Compound & Symmetry & System & Functional & Result & lab value \\
\hline
Na$_{2}$O & Pnma, orthorhombic & - & optB88-vdW & mean atomic volume 13.4 Å^3/atom & Na2O (Fm-3m): volume = 14.25 Å³/atom (diffraction) \\
NbFeNi & Pma2, orthorhombic & - & DFT-r2SCAN & mean atomic volume 13.3 Å^3/atom & - \\
K2NiF4-type Ca$_{2}$GeO$_{4}$ & I4/mmm, tetragonal & +0.5% axial strain in the [110] direction & rigid-ion Morse (force field) & mean atomic volume 11.8 Å^3/atom & unstrained Ca2GeO4 (Pnma): volume = 14.46 Å³/atom (295 K, diffraction) \\
CoRuAl & P3m1, trigonal & in the unit cell of CoAgAl & DFT-PBEsol & net spin moment 0.54 Bohr magnetons per atom & - \\
ordered Mg$_{0.5}$Cd$_{0.25}$Zn$_{0.25}$S & Cm, monoclinic & under 1.5 GPa & ωB97X & calculated energy gap 7.98 eV & - \\
SrNi$_{2}$P$_{2}$ & I4/mmm, tetragonal & under biaxial strain of +1.2% in the (110) plane & DFT-HSE06 & calculated energy gap 0.00 eV & unstrained SrNi2P2 (Immm): band gap = 0 eV (a metal, no gap) \\
C$_{6}$H$_{2}$Ga$_{2}$Cl$_{2}$O$_{4}$ & P-1, triclinic & +0.8% axial strain in the [100] direction & HSE06+D3 & calculated min. direct gap 2.447 eV; energy relative to the unstrained structure 0.065 meV atom⁻¹; applied uniaxial stress (σ > 0 for tension) -0.061 GPa & - \\
Ir$_{3}$Co & Imm2, orthorhombic & up-up-down magnetic order & DFT (LDA) & net spin moment 0.14 Bohr magnetons per atom & - \\
Ti5P6 & Cmmm & - & DFT-r2SCAN & mean atomic volume 15.9 Å^3/atom & - \\
ordered WAl$_{0.5}$In$_{0.5}$S$_{4}$ & C2/m, monoclinic & ordered, space group C2/m, 100% unlike pairs & DFT-PBEsol & E$_{f}$ -0.58 eV atom⁻¹ & - \\
Ta$_{2}$Pd$_{3}$Pt$_{3}$ & Pmmm, orthorhombic & - & AM05 & N(E) within ~0.2 eV of E$_{F}$ 0.356 states/eV per atom & - \\
Cu$_{2}$GaScS$_{4}$ & I-4, tetragonal & - & DFT-r2SCAN & conduction-band effective mass 0.81 m₀ & - \\